Relaxed structures from a DFT study of Nb on Al's site in AlSb (F-43m)

They can include metastable forms and reference structures, such as a clean host or a free molecule. Learned potentials proposed many of the starting structures, and made any amorphous part.

A periodic cell (Al63NbSb64, charge -2, atomic moments summing to 1.2 μB), relaxed in r2SCAN+rVV10:
128
Lattice="-12.3163 0 12.3163 0 12.3163 12.3163 -12.3163 12.3163 0" pbc="T T T"
Al -6.154 3.097 3.082
Al -9.243 6.186 3.075
Sb -4.616 4.643 4.624
Sb -7.699 7.725 4.621
Sb -10.785 10.799 4.575
Sb -13.868 13.857 4.571
Al -3.074 3.069 6.139
Al -0.011 6.116 6.109
Al -9.262 9.272 6.141
Al -12.334 12.319 6.118
Al -9.239 3.097 6.167
Al -6.157 6.183 6.162
Al -6.167 12.321 6.153
Sb -7.695 4.643 7.703
Sb -10.781 7.711 7.692
Sb -4.618 7.728 7.703
Sb -13.867 10.783 7.682
Sb -7.702 10.783 7.708
Sb -16.948 13.861 7.687
Sb -10.792 13.857 7.682
Sb -13.874 16.949 7.699
Al -6.178 3.07 9.245
Al -12.335 9.239 9.23
Al -15.408 12.317 9.226
Al -9.244 12.332 9.236
Al -12.319 15.405 9.227
Al -9.256 6.162 9.251
Al -3.066 6.216 9.252
Al -6.132 9.269 9.26
Sb -10.776 4.597 10.775
Sb -13.865 7.693 10.774
Sb -7.7 7.715 10.773
Sb -16.951 10.782 10.768
Sb -10.789 10.784 10.77
Sb -4.614 10.805 10.82
Nb -1.506 10.836 10.815
Sb -20.06 13.856 10.768
Sb -13.867 13.866 10.767
Sb -7.697 13.859 10.789
Sb -16.934 16.948 10.761
Sb -10.791 16.951 10.779
Sb -13.843 20.104 10.787
Al -12.328 6.126 12.308
Al -6.208 6.117 12.306
Al -15.406 9.24 12.305
Al -9.247 9.243 12.32
Al -18.514 12.319 12.302
Al -12.324 12.327 12.312
Al -6.141 12.336 12.349
Al -15.406 15.405 12.316
Al -9.242 15.411 12.315
Al -12.313 18.529 12.32
Al -21.666 15.292 12.384
Al -15.452 21.58 12.476
Sb -23.324 13.642 13.623
Sb -13.76 23.205 13.727
Sb -10.79 7.69 13.845
Sb -20.058 10.797 13.848
Sb -13.865 10.785 13.85
Sb -16.951 13.857 13.844
Sb -20.062 16.889 13.83
Sb -13.854 16.952 13.843
Sb -13.861 4.595 13.857
Sb -16.943 7.709 13.857
Sb -7.705 10.789 13.858
Sb -10.781 13.868 13.854
Sb -4.614 13.884 13.867
Sb -7.701 16.954 13.857
Sb -16.989 19.948 13.867
Sb -10.775 20.048 13.862
Al -3.056 12.269 15.32
Al -21.658 12.419 15.29
Al -24.566 15.29 15.282
Al -12.371 21.61 15.331
Al -9.252 6.129 15.382
Al -15.382 6.162 15.38
Al -12.314 9.243 15.39
Al -6.171 9.23 15.395
Al -18.493 9.271 15.375
Al -15.399 12.333 15.395
Al -9.239 12.324 15.399
Al -18.502 15.39 15.393
Al -12.319 15.411 15.395
Al -15.4 18.464 15.412
Sb -13.862 7.716 16.938
Sb -16.927 10.782 16.938
Sb -10.778 10.788 16.934
Sb -20.038 13.828 16.912
Sb -13.845 13.859 16.941
Sb -7.7 13.875 16.938
Sb -23.121 16.888 16.886
Sb -16.94 16.913 16.938
Sb -10.777 16.955 16.935
Sb -20.027 19.997 16.921
Sb -13.856 20.033 16.92
Sb -16.939 23.101 16.913
Al -21.558 15.389 18.447
Al -9.235 9.23 18.462
Al -15.374 9.27 18.509
Al -12.287 12.335 18.501
Al -6.169 12.307 18.468
Al -15.393 15.389 18.491
Al -18.482 18.462 18.467
Al -12.333 18.483 18.479
Al -15.413 21.552 18.462
Sb -13.811 10.801 20.034
Sb -16.919 13.827 20.029
Sb -10.768 13.884 20.025
Sb -20.01 16.911 20.008
Sb -13.847 16.922 20.031
Sb -23.077 19.945 19.956
Sb -16.947 20.008 20.006
Sb -20.039 23.1 20.016
Al -21.536 18.461 21.549
Al -15.405 18.464 21.548
Al -24.467 21.569 21.501
Al -18.49 21.552 21.54
Al -9.316 12.27 21.584
Al -12.364 15.333 21.609
Al -18.46 15.385 21.556
Al -15.308 12.474 21.654
Sb -16.923 16.921 23.103
Sb -20.032 20.031 23.096
Sb -23.23 23.203 23.193
Sb -13.612 13.763 23.339
Al -15.346 15.331 24.586
Al -18.473 18.483 24.618
Al -21.622 21.609 24.58

A periodic cell (Al63NbSb64, charge -1, atomic moments summing to 1.8 μB), relaxed in r2SCAN+rVV10:
128
Lattice="-12.3163 0 12.3163 0 12.3163 12.3163 -12.3163 12.3163 0" pbc="T T T"
Al -6.148 3.096 3.088
Al -9.23 6.176 3.087
Sb -4.607 4.64 4.627
Sb -7.691 7.723 4.625
Sb -10.774 10.799 4.58
Sb -13.848 13.869 4.586
Al -0.012 6.112 6.107
Al -9.254 9.264 6.147
Al -12.325 12.315 6.126
Al -6.194 12.314 6.122
Al -15.385 15.389 6.149
Al -9.228 3.096 6.169
Al -12.324 6.163 6.171
Al -6.155 6.175 6.16
Al -18.473 12.31 6.16
Sb -7.688 4.64 7.709
Sb -10.776 7.71 7.699
Sb -4.613 7.719 7.702
Sb -13.858 10.786 7.69
Sb -7.692 10.783 7.709
Sb -16.936 13.861 7.695
Sb -10.784 13.856 7.684
Sb -13.86 16.946 7.707
Al -15.39 6.156 9.242
Al -3.069 6.2 9.246
Al -12.321 9.248 9.236
Al -15.394 12.322 9.234
Al -9.237 12.332 9.236
Al -18.481 15.39 9.246
Al -12.307 15.401 9.235
Al -9.246 6.166 9.252
Al -6.12 9.264 9.253
Sb -10.764 4.601 10.789
Sb -13.851 7.705 10.781
Sb -7.689 7.722 10.778
Sb -16.939 10.788 10.771
Sb -10.775 10.79 10.778
Sb -4.55 10.803 10.804
Sb -20.043 13.869 10.784
Sb -13.853 13.869 10.777
Sb -7.685 13.857 10.785
Sb -16.925 16.946 10.772
Sb -10.775 16.948 10.782
Sb -13.836 20.076 10.796
Nb -1.451 10.854 10.866
Al -12.322 6.136 12.311
Al -6.209 6.111 12.304
Al -18.463 6.164 12.308
Al -15.396 9.248 12.311
Al -9.239 9.247 12.324
Al -18.503 12.316 12.306
Al -12.312 12.329 12.32
Al -6.124 12.34 12.342
Al -15.395 15.402 12.324
Al -9.227 15.406 12.324
Al -12.294 18.506 12.338
Al -21.66 15.293 12.397
Al -15.424 21.529 12.509
Sb -23.325 13.643 13.622
Sb -10.783 7.694 13.848
Sb -16.945 13.856 13.846
Sb -20.06 16.894 13.836
Sb -13.774 23.185 13.771
Sb -13.844 4.601 13.867
Sb -16.932 7.71 13.856
Sb -20.049 10.8 13.857
Sb -13.854 10.791 13.857
Sb -7.686 10.786 13.857
Sb -10.768 13.867 13.864
Sb -4.602 13.879 13.874
Sb -13.849 16.948 13.857
Sb -7.689 16.952 13.862
Sb -17.006 19.939 13.881
Sb -10.763 20.036 13.87
Al -21.665 12.416 15.282
Al -24.551 15.293 15.287
Al -9.247 6.137 15.386
Al -15.38 6.166 15.386
Al -12.307 9.246 15.393
Al -18.484 9.264 15.379
Al -15.395 12.333 15.396
Al -9.227 12.325 15.406
Al -18.499 15.389 15.387
Al -12.308 15.406 15.406
Al -15.392 18.467 15.417
Al -18.482 21.552 15.41
Al -12.348 21.59 15.353
Al -15.365 24.61 15.354
Sb -13.854 7.722 16.943
Sb -16.923 10.783 16.94
Sb -10.776 10.786 16.947
Sb -20.052 13.836 16.895
Sb -13.847 13.858 16.948
Sb -7.688 13.871 16.944
Sb -23.115 16.895 16.888
Sb -16.945 16.921 16.93
Sb -10.77 16.952 16.945
Sb -20.021 20.001 16.927
Sb -13.85 20.029 16.931
Sb -16.924 23.099 16.924
Al -21.56 15.39 18.447
Al -15.378 9.265 18.512
Al -12.289 12.341 18.509
Al -15.39 15.41 18.477
Al -18.477 18.466 18.472
Al -21.539 21.552 18.468
Al -15.401 21.551 18.475
Sb -23.069 19.941 19.945
Sb -16.98 13.869 19.969
Sb -10.758 13.88 20.031
Sb -20.02 16.921 20.004
Sb -13.845 16.921 20.038
Sb -16.937 20.004 20.013
Sb -20.025 23.099 20.026
Sb -13.828 10.804 20.083
Al -24.438 21.532 21.527
Al -18.473 21.552 21.549
Al -15.375 12.53 21.574
Al -18.473 15.41 21.558
Al -12.337 15.351 21.604
Al -21.532 18.468 21.557
Al -21.594 24.612 21.584
Sb -16.913 16.922 23.104
Sb -20.019 20.031 23.099
Sb -23.178 23.191 23.179
Sb -13.693 13.761 23.258
Al -15.348 15.351 24.612
Al -21.596 21.593 24.602

A periodic cell (Al63NbSb64, charge +2), relaxed in r2SCAN+rVV10:
128
Lattice="-12.3163 0 12.3163 0 12.3163 12.3163 -12.3163 12.3163 0" pbc="T T T"
Al -3.119 3.114 0.048
Al -6.15 6.156 0.018
Al -9.192 9.19 0.038
Al -3.125 0.039 3.126
Al -6.171 3.096 3.093
Al -0.047 3.113 3.115
Al -9.227 6.162 3.092
Al -3.087 6.173 3.093
Al -12.279 9.191 3.124
Al -6.147 9.235 3.09
Al -9.203 12.271 3.113
Sb -4.618 4.625 4.623
Sb -7.691 7.705 4.625
Sb -10.785 10.781 4.639
Sb -13.858 13.854 4.641
Al -6.158 0.02 6.159
Al -9.228 3.098 6.151
Al -3.085 3.095 6.171
Al -12.303 6.158 6.169
Al -6.154 6.165 6.162
Al -0.014 6.153 6.151
Al -15.393 9.241 6.175
Al -9.227 9.237 6.167
Al -3.086 9.235 6.151
Al -12.32 12.318 6.185
Al -6.159 12.307 6.157
Al -9.244 15.39 6.169
Sb -7.693 4.626 7.699
Sb -10.778 7.709 7.703
Sb -4.615 7.705 7.7
Sb -13.857 10.777 7.711
Sb -7.701 10.789 7.703
Sb -16.926 13.856 7.702
Sb -10.777 13.858 7.709
Sb -13.848 16.935 7.705
Al -9.19 0.039 9.191
Al -12.271 3.113 9.2
Al -6.143 3.094 9.227
Al -15.389 6.17 9.246
Al -9.225 6.174 9.228
Al -3.084 6.155 9.229
Al -18.458 9.24 9.241
Al -12.31 9.247 9.246
Al -6.165 9.236 9.228
Al -0.036 9.192 9.194
Al -15.388 12.324 9.245
Al -9.242 12.32 9.246
Al -3.114 12.271 9.201
Al -12.317 15.393 9.245
Al -6.171 15.393 9.24
Al -9.238 18.459 9.237
Sb -10.778 4.642 10.776
Sb -13.854 7.711 10.779
Sb -7.699 7.709 10.782
Sb -16.921 10.777 10.776
Sb -10.778 10.788 10.783
Sb -4.64 10.782 10.786
Sb -19.989 13.854 10.772
Sb -13.849 13.858 10.782
Sb -7.706 13.863 10.78
Sb -16.925 16.935 10.78
Sb -10.771 16.926 10.776
Sb -13.849 19.994 10.782
Al -9.199 3.113 12.266
Al -12.316 6.183 12.317
Al -6.163 6.152 12.3
Al -15.386 9.246 12.323
Al -9.243 9.247 12.313
Al -3.121 9.192 12.278
Al -18.448 12.318 12.314
Al -12.312 12.325 12.321
Al -6.184 12.32 12.322
Al -15.388 15.393 12.314
Al -9.239 15.397 12.325
Al -12.315 18.447 12.317
Nb -12.317 24.603 12.315
Sb -19.992 10.779 13.849
Sb -13.856 4.641 13.855
Sb -16.929 7.707 13.855
Sb -10.776 7.71 13.855
Sb -13.848 10.786 13.854
Sb -7.71 10.778 13.86
Sb -23.087 13.867 13.86
Sb -16.922 13.857 13.855
Sb -10.777 13.864 13.858
Sb -4.642 13.856 13.863
Sb -20.014 16.934 13.868
Sb -13.856 16.925 13.86
Sb -7.703 16.942 13.858
Sb -16.948 20.001 13.87
Sb -10.781 19.995 13.853
Sb -13.887 23.068 13.889
Al -9.243 6.168 15.387
Al -12.317 9.245 15.389
Al -6.173 9.24 15.392
Al -15.385 12.319 15.39
Al -9.242 12.326 15.392
Al -18.462 15.39 15.389
Al -12.309 15.399 15.396
Al -15.395 18.459 15.393
Sb -13.85 7.708 16.933
Sb -16.928 10.789 16.932
Sb -10.772 10.777 16.923
Sb -20.013 13.871 16.935
Sb -13.853 13.862 16.927
Sb -7.705 13.859 16.935
Sb -23.079 16.935 16.933
Sb -16.943 16.935 16.938
Sb -10.778 16.945 16.934
Sb -20.014 20.006 16.933
Sb -13.873 20.001 16.949
Sb -16.948 23.077 16.947
Al -12.311 12.319 18.448
Al -9.238 9.239 18.459
Al -15.393 15.394 18.462
Al -18.475 18.476 18.475
Sb -13.846 10.782 19.993
Sb -16.937 13.871 20.011
Sb -10.773 13.855 19.993
Sb -20.011 16.934 20.006
Sb -13.871 16.936 20.015
Sb -23.078 20.001 20
Sb -16.934 20.007 20.016
Sb -20.001 23.077 20.002
Sb -13.864 13.868 23.088
Sb -16.936 16.936 23.08
Sb -20 20 23.077
Sb -23.06 23.067 23.063

A periodic cell (Al63NbSb64, atomic moments summing to 1.4 μB), relaxed in r2SCAN+rVV10 with forces of up to 0.10 eV/Å left:
128
Lattice="-12.3163 0 12.3163 0 12.3163 12.3163 -12.3163 12.3163 0" pbc="T T T"
Al -3.11 3.098 0.012
Al -9.221 9.226 0.004
Al -3.099 0.001 3.098
Al -6.167 3.084 3.086
Al -0.005 3.097 3.101
Al -9.243 6.168 3.078
Al -3.082 6.16 3.084
Al -6.156 9.241 3.083
Al -9.218 12.312 3.094
Sb -4.625 4.625 4.624
Sb -7.703 7.707 4.619
Sb -10.784 10.781 4.615
Sb -13.861 13.857 4.624
Al -9.235 3.088 6.155
Al -3.083 3.083 6.158
Al -6.159 6.174 6.16
Al -9.248 9.242 6.156
Al -3.07 9.239 6.167
Al -12.325 12.312 6.16
Al -6.162 12.308 6.162
Al -9.241 15.383 6.162
Al -12.314 18.471 6.165
Sb -7.693 4.626 7.695
Sb -10.781 7.692 7.692
Sb -4.614 7.705 7.705
Sb -13.86 10.764 7.695
Sb -7.707 10.775 7.7
Sb -10.781 13.844 7.699
Sb -16.933 13.852 7.693
Sb -13.852 16.927 7.7
Al -12.309 3.1 9.211
Al -6.151 3.082 9.229
Al -9.234 6.164 9.233
Al -12.322 9.225 9.236
Al -6.158 9.245 9.24
Al -15.397 12.308 9.233
Al -9.245 12.309 9.244
Al -3.099 12.312 9.223
Al -12.316 15.385 9.24
Al -6.168 15.385 9.244
Al -15.387 18.475 9.236
Al -9.236 18.462 9.24
Al -12.31 21.535 9.23
Sb -10.77 4.619 10.77
Sb -13.859 7.682 10.776
Sb -7.692 7.696 10.775
Sb -16.933 10.764 10.771
Sb -10.782 10.761 10.778
Sb -4.622 10.781 10.785
Sb -13.854 13.841 10.777
Sb -7.706 13.846 10.785
Sb -20.002 13.853 10.765
Sb -16.924 16.931 10.771
Sb -10.777 16.924 10.779
Sb -13.85 20.007 10.78
Nb -12.318 0.034 12.31
Al -9.208 3.096 12.301
Al -12.317 6.146 12.316
Al -6.146 6.159 12.306
Al -15.397 9.225 12.316
Al -9.238 9.226 12.318
Al -3.091 9.222 12.313
Al -18.47 12.311 12.307
Al -12.318 12.302 12.319
Al -6.165 12.313 12.327
Al -15.392 15.386 12.313
Al -9.242 15.389 12.323
Al -12.315 18.466 12.318
Al -6.17 18.476 12.324
Sb -19.993 16.94 13.846
Sb -13.862 4.617 13.862
Sb -16.941 7.693 13.86
Sb -10.777 7.684 13.856
Sb -20.005 10.779 13.856
Sb -13.856 10.76 13.859
Sb -7.704 10.768 13.861
Sb -16.93 13.843 13.85
Sb -10.779 13.842 13.858
Sb -23.037 13.914 13.904
Sb -4.632 13.856 13.866
Sb -13.854 16.923 13.854
Sb -7.709 16.935 13.861
Sb -16.938 20.007 13.859
Sb -10.782 20.015 13.851
Sb -13.895 23.063 13.89
Al -12.314 9.224 15.4
Al -15.394 12.306 15.396
Al -9.238 12.31 15.402
Al -18.468 15.387 15.385
Al -12.317 15.386 15.396
Al -21.549 18.462 15.389
Al -15.394 18.465 15.389
Al -18.478 21.546 15.396
Al -12.319 21.542 15.406
Sb -13.855 7.691 16.943
Sb -16.932 10.772 16.944
Sb -10.774 10.765 16.939
Sb -13.853 13.842 16.935
Sb -20.001 13.856 16.941
Sb -7.699 13.853 16.939
Sb -23.087 16.939 16.947
Sb -16.932 16.923 16.926
Sb -10.779 16.934 16.927
Sb -20.011 19.998 16.932
Sb -13.865 20.006 16.934
Sb -16.944 23.084 16.941
Al -12.31 12.31 18.478
Al -15.396 15.384 18.467
Al -18.475 18.456 18.471
Al -12.319 18.473 18.465
Al -21.547 21.543 18.471
Al -15.403 21.544 18.475
Al -18.474 24.629 18.474
Sb -13.848 10.775 20.025
Sb -16.949 13.855 20.007
Sb -10.77 13.859 20.006
Sb -20.017 16.921 20.015
Sb -13.862 16.938 19.995
Sb -23.083 20.003 20.012
Sb -16.939 19.997 20.011
Sb -20.004 23.083 20.005
Al -9.217 12.316 21.531
Al -18.472 21.544 21.549
Al -15.401 18.461 21.554
Sb -13.913 13.919 23.04
Sb -16.958 16.94 23.097
Sb -20.012 20.006 23.088
Sb -23.05 23.061 23.057

A periodic cell (Al63NbSb64, charge -2, atomic moments summing to 1.2 μB), relaxed in r2SCAN+rVV10 with forces of up to 0.11 eV/Å left:
128
Lattice="-12.3163 0 12.3163 0 12.3163 12.3163 -12.3163 12.3163 0" pbc="T T T"
Al -6.152 3.095 3.078
Al -9.244 6.187 3.076
Sb -4.616 4.639 4.622
Sb -7.699 7.722 4.62
Sb -10.782 10.794 4.576
Sb -13.863 13.859 4.569
Al -3.073 3.07 6.139
Al -0.011 6.122 6.114
Al -9.26 9.27 6.14
Al -12.332 12.319 6.116
Al -9.242 3.095 6.168
Al -6.159 6.18 6.16
Al -6.165 12.314 6.155
Sb -7.697 4.64 7.703
Sb -10.781 7.71 7.688
Sb -4.62 7.721 7.7
Sb -13.866 10.784 7.681
Sb -7.704 10.78 7.704
Sb -16.95 13.861 7.684
Sb -10.793 13.856 7.682
Sb -13.876 16.949 7.7
Al -6.179 3.07 9.245
Al -9.258 6.164 9.249
Al -12.333 9.239 9.229
Al -15.41 12.317 9.225
Al -9.244 12.331 9.234
Al -12.32 15.407 9.227
Al -6.148 15.39 9.244
Al -3.066 6.216 9.252
Al -6.133 9.268 9.252
Sb -10.774 4.593 10.775
Sb -13.866 7.693 10.774
Sb -7.697 7.715 10.768
Sb -16.953 10.783 10.77
Sb -10.788 10.783 10.771
Sb -4.614 10.79 10.821
Nb -1.516 10.831 10.805
Sb -20.064 13.859 10.771
Sb -13.868 13.866 10.766
Sb -7.701 13.859 10.789
Sb -16.934 16.949 10.759
Sb -10.794 16.954 10.779
Sb -13.844 20.102 10.787
Al -12.329 6.126 12.307
Al -6.203 6.123 12.306
Al -15.408 9.24 12.306
Al -9.246 9.241 12.318
Al -18.517 12.32 12.303
Al -12.324 12.329 12.312
Al -6.14 12.337 12.344
Al -15.407 15.407 12.314
Al -9.242 15.415 12.314
Al -12.315 18.532 12.319
Al -21.667 15.293 12.396
Al -15.436 21.586 12.482
Sb -23.298 13.626 13.649
Sb -13.73 23.217 13.712
Sb -10.792 7.69 13.846
Sb -13.865 10.784 13.85
Sb -16.951 13.855 13.842
Sb -20.057 16.892 13.832
Sb -13.854 16.954 13.84
Sb -13.861 4.592 13.861
Sb -16.949 7.709 13.855
Sb -20.056 10.793 13.853
Sb -7.704 10.786 13.856
Sb -10.78 13.87 13.855
Sb -4.606 13.877 13.866
Sb -7.701 16.954 13.859
Sb -16.983 19.955 13.868
Sb -10.775 20.048 13.861
Al -21.641 12.412 15.308
Al -24.554 15.291 15.281
Al -12.368 21.615 15.326
Al -15.355 24.581 15.313
Al -9.251 6.134 15.383
Al -15.386 6.164 15.379
Al -12.317 9.243 15.392
Al -6.168 9.232 15.398
Al -18.493 9.27 15.378
Al -15.4 12.332 15.394
Al -9.239 12.326 15.398
Al -18.497 15.39 15.391
Al -12.321 15.415 15.394
Al -15.397 18.465 15.412
Sb -13.867 7.715 16.939
Sb -16.929 10.78 16.936
Sb -10.781 10.788 16.936
Sb -20.028 13.835 16.921
Sb -13.844 13.858 16.937
Sb -7.7 13.874 16.937
Sb -23.119 16.89 16.891
Sb -16.939 16.912 16.937
Sb -10.778 16.955 16.936
Sb -20.026 19.999 16.924
Sb -13.85 20.035 16.913
Sb -16.931 23.105 16.909
Al -9.236 9.233 18.466
Al -15.382 9.268 18.505
Al -12.293 12.337 18.501
Al -6.17 12.303 18.466
Al -21.559 15.39 18.451
Al -15.389 15.391 18.488
Al -18.48 18.463 18.469
Al -12.336 18.484 18.476
Al -15.409 21.553 18.457
Sb -13.812 10.785 20.028
Sb -16.93 13.84 20.02
Sb -10.768 13.878 20.031
Sb -20.013 16.912 20.009
Sb -13.845 16.921 20.031
Sb -23.08 19.953 19.965
Sb -16.945 20.012 20.007
Sb -20.042 23.104 20.022
Al -15.406 18.464 21.547
Al -24.464 21.58 21.516
Al -18.494 21.553 21.544
Al -15.33 12.459 21.626
Al -12.367 15.333 21.607
Al -21.537 18.464 21.552
Al -21.638 24.581 21.598
Sb -16.922 16.919 23.106
Sb -20.038 20.034 23.101
Sb -23.241 23.217 23.223
Sb -13.653 13.756 23.297
Al -15.345 15.332 24.584
Al -18.476 18.482 24.616
Al -21.625 21.615 24.585

A periodic cell (Al63NbSb64, charge -1, atomic moments summing to 1.8 μB), relaxed in r2SCAN+rVV10 with forces of up to 0.18 eV/Å left:
128
Lattice="-12.3163 0 12.3163 0 12.3163 12.3163 -12.3163 12.3163 0" pbc="T T T"
Al -6.145 3.087 3.087
Al -9.229 6.171 3.087
Sb -4.606 4.634 4.623
Sb -7.69 7.717 4.625
Sb -10.765 10.794 4.589
Sb -13.841 13.869 4.582
Al -0.011 6.119 6.116
Al -12.321 12.32 6.128
Al -6.199 12.301 6.118
Al -15.382 15.388 6.145
Al -9.229 3.087 6.172
Al -12.325 6.168 6.163
Al -6.158 6.165 6.158
Al -15.397 9.238 6.157
Al -3.063 9.25 6.19
Al -9.248 9.257 6.153
Al -18.47 12.306 6.163
Sb -7.692 4.634 7.71
Sb -10.776 7.708 7.698
Sb -4.616 7.708 7.699
Sb -13.854 10.788 7.69
Sb -7.691 10.774 7.715
Sb -16.938 13.868 7.692
Sb -10.779 13.857 7.685
Sb -13.864 16.944 7.707
Al -15.391 6.159 9.243
Al -3.069 6.195 9.246
Al -18.475 9.24 9.238
Al -12.32 9.249 9.236
Al -15.398 12.325 9.231
Al -9.237 12.331 9.237
Al -18.486 15.387 9.249
Al -12.308 15.403 9.234
Al -9.254 6.157 9.251
Al -6.126 9.249 9.252
Sb -10.766 4.592 10.795
Sb -13.85 7.705 10.781
Sb -7.695 7.712 10.773
Sb -16.938 10.79 10.777
Sb -10.773 10.788 10.778
Sb -4.566 10.795 10.793
Nb -1.498 10.847 10.82
Sb -20.047 13.869 10.791
Sb -13.854 13.867 10.774
Sb -7.687 13.855 10.786
Sb -16.925 16.944 10.767
Sb -10.779 16.95 10.782
Sb -13.842 20.073 10.79
Al -12.32 6.14 12.312
Al -6.201 6.118 12.304
Al -18.469 6.168 12.307
Al -15.395 9.249 12.311
Al -9.237 9.246 12.324
Al -18.501 12.32 12.311
Al -12.314 12.33 12.318
Al -6.125 12.337 12.337
Al -15.396 15.403 12.321
Al -9.229 15.409 12.323
Al -12.299 18.513 12.333
Al -21.655 15.296 12.415
Al -15.408 21.542 12.511
Sb -23.303 13.632 13.645
Sb -13.729 23.209 13.741
Sb -20.05 16.899 13.845
Sb -13.837 4.593 13.866
Sb -16.933 7.708 13.855
Sb -10.781 7.696 13.851
Sb -20.04 10.795 13.867
Sb -13.854 10.787 13.859
Sb -7.686 10.786 13.856
Sb -16.944 13.857 13.85
Sb -10.77 13.866 13.862
Sb -4.597 13.869 13.871
Sb -13.85 16.95 13.853
Sb -7.686 16.946 13.864
Sb -16.998 19.951 13.88
Sb -10.76 20.035 13.871
Al -21.648 12.411 15.3
Al -24.532 15.297 15.293
Al -12.34 21.602 15.346
Al -15.345 24.601 15.342
Al -9.242 6.148 15.391
Al -15.382 6.158 15.378
Al -12.308 9.246 15.396
Al -18.478 9.257 15.384
Al -15.395 12.331 15.395
Al -9.229 12.326 15.405
Al -18.487 15.395 15.394
Al -12.31 15.409 15.404
Al -15.389 18.474 15.413
Al -18.476 21.561 15.413
Sb -13.859 7.712 16.936
Sb -16.917 10.774 16.941
Sb -10.777 10.787 16.947
Sb -20.045 13.844 16.901
Sb -13.846 13.854 16.946
Sb -7.688 13.864 16.945
Sb -23.103 16.899 16.9
Sb -16.935 16.926 16.933
Sb -10.768 16.946 16.947
Sb -20.018 20.006 16.931
Sb -13.843 20.037 16.921
Sb -16.914 23.105 16.923
Al -12.295 12.339 18.509
Al -21.553 15.395 18.46
Al -15.382 15.412 18.475
Al -18.474 18.47 18.475
Al -21.536 21.561 18.474
Sb -17.005 13.888 19.944
Sb -10.759 13.871 20.038
Sb -20.015 16.926 20.014
Sb -13.841 16.926 20.036
Sb -23.069 19.953 19.953
Sb -16.935 20.008 20.015
Sb -20.026 23.105 20.036
Sb -13.839 10.795 20.068
Al -15.423 12.512 21.526
Al -24.436 21.544 21.544
Al -18.474 15.413 21.568
Al -12.34 15.35 21.6
Al -21.535 18.474 21.56
Al -21.606 24.601 21.606
Sb -16.913 16.925 23.109
Sb -20.027 20.037 23.106
Sb -13.763 13.755 23.185
Sb -23.21 23.215 23.225
Al -15.349 15.349 24.609
Al -21.603 21.604 24.609

A periodic cell (Al63NbSb64, charge +1, atomic moments summing to 0.7 μB), relaxed in r2SCAN+rVV10:
128
Lattice="-12.3163 0 12.3163 0 12.3163 12.3163 -12.3163 12.3163 0" pbc="T T T"
Al -3.11 3.111 0.034
Al -6.154 6.153 0.018
Al -9.195 9.194 0.024
Al -3.105 0.016 3.104
Al -6.164 3.083 3.094
Al -0.03 3.101 3.105
Al -9.23 6.159 3.088
Al -3.086 6.175 3.093
Al -12.302 9.201 3.106
Al -9.227 12.287 3.089
Sb -4.62 4.626 4.624
Sb -7.698 7.709 4.621
Sb -10.794 10.782 4.623
Sb -13.861 13.85 4.631
Al -6.158 0.007 6.157
Al -9.233 3.089 6.154
Al -3.083 3.087 6.162
Al -0.008 6.148 6.155
Al -12.304 6.155 6.157
Al -6.157 6.171 6.159
Al -15.397 9.23 6.165
Al -9.236 9.249 6.156
Al -12.324 12.315 6.175
Al -6.159 12.316 6.158
Al -9.242 15.385 6.165
Sb -7.694 4.626 7.693
Sb -10.778 7.71 7.69
Sb -4.617 7.708 7.7
Sb -13.861 10.767 7.703
Sb -7.704 10.79 7.698
Sb -16.926 13.85 7.695
Sb -10.781 13.852 7.707
Sb -13.852 16.928 7.704
Al -9.212 0.017 9.21
Al -12.291 3.107 9.207
Al -6.151 3.081 9.222
Al -15.39 6.166 9.242
Al -9.23 6.175 9.222
Al -3.084 6.154 9.228
Al -18.464 9.231 9.24
Al -12.316 9.237 9.24
Al -6.163 9.246 9.227
Al -0.018 9.202 9.208
Al -15.393 12.313 9.239
Al -9.244 12.315 9.248
Al -3.093 12.293 9.224
Al -12.319 15.388 9.246
Al -9.236 18.458 9.241
Al -6.162 15.394 9.25
Sb -10.777 4.642 10.766
Sb -13.857 7.706 10.781
Sb -7.696 7.707 10.771
Sb -16.926 10.77 10.776
Sb -10.782 10.772 10.782
Sb -4.634 10.784 10.782
Sb -13.855 13.844 10.78
Sb -20 13.852 10.767
Sb -7.706 13.857 10.784
Sb -16.932 16.928 10.769
Sb -10.776 16.924 10.781
Sb -13.856 19.998 10.775
Al -9.213 3.106 12.275
Al -12.315 6.172 12.318
Al -6.164 6.15 12.298
Al -15.392 9.24 12.324
Al -9.24 9.236 12.314
Al -3.121 9.196 12.29
Al -18.459 12.316 12.309
Al -12.317 12.31 12.321
Al -6.175 12.317 12.324
Al -15.393 15.39 12.309
Al -9.24 15.393 12.328
Al -12.316 18.46 12.316
Nb -12.317 24.612 12.312
Sb -19.998 10.78 13.85
Sb -20.014 16.933 13.848
Sb -13.859 4.64 13.864
Sb -16.937 7.708 13.862
Sb -10.774 7.702 13.859
Sb -13.85 10.772 13.862
Sb -7.706 10.77 13.859
Sb -10.777 13.846 13.857
Sb -23.077 13.902 13.858
Sb -16.927 13.854 13.851
Sb -4.632 13.854 13.863
Sb -13.857 16.924 13.852
Sb -7.7 16.932 13.866
Sb -16.952 19.992 13.859
Sb -10.777 19.999 13.856
Sb -13.899 23.034 13.875
Al -9.239 6.155 15.387
Al -18.469 9.245 15.407
Al -12.315 9.234 15.4
Al -6.168 9.229 15.392
Al -15.39 12.315 15.391
Al -9.239 12.313 15.396
Al -18.474 15.389 15.382
Al -12.313 15.391 15.388
Al -15.399 18.458 15.39
Sb -13.855 7.706 16.947
Sb -16.928 10.788 16.939
Sb -10.77 10.768 16.933
Sb -20.019 13.86 16.927
Sb -13.853 13.857 16.926
Sb -7.706 13.852 16.938
Sb -23.084 16.931 16.937
Sb -16.942 16.924 16.933
Sb -10.777 16.932 16.927
Sb -20.016 20.002 16.934
Sb -13.869 19.995 16.943
Sb -16.944 23.077 16.939
Al -15.396 9.247 18.48
Al -12.309 12.317 18.457
Al -15.392 15.392 18.466
Al -18.478 18.463 18.473
Al -21.553 21.545 18.47
Sb -13.842 10.786 20.009
Sb -16.934 13.866 20.018
Sb -10.774 13.854 20.001
Sb -20.013 16.923 20.014
Sb -13.864 16.943 20.007
Sb -23.084 19.994 20.005
Sb -16.938 20.002 20.011
Sb -20.005 23.077 20.008
Sb -13.876 13.907 23.089
Sb -16.937 16.947 23.092
Sb -19.997 19.992 23.086
Sb -23.051 23.032 23.071
